Pd₂Se₃ [R3̄m] / r2SCAN+rVV10 / crystal density: 7.611 g/cm3 / mean nearest-neighbor separation: 2.493 Å / lattice parameter a: 3.753 Å / length of lattice vector c: 48.26 Å / ⟨d⟩ from the Pd site to its 6 NNs: 2.539 Å
W3ZrS6Te2 [Imm2], +2% uniaxial strain along [001] / r2SCAN+D3(BJ) / maximum distance from Te to its first-shell neighbors: 2.743 Å / mean transverse strain ε_trans: -0.338 %
3R-molybdenum(IV) selenide, +1% uniaxial strain along [0001] / LAK / m_h* (harmonic average over directions): 0.980 m₀; vs measured: MoSe2 (P63/mmc): hole mass = 0.6 m_e (monolayer, 80 K, micro-ARPES)
C₆H₄Br₂S [P2₁/c] / DFT (LDA) (remark: doubtful) / average electron effective mass: 5.49 m₀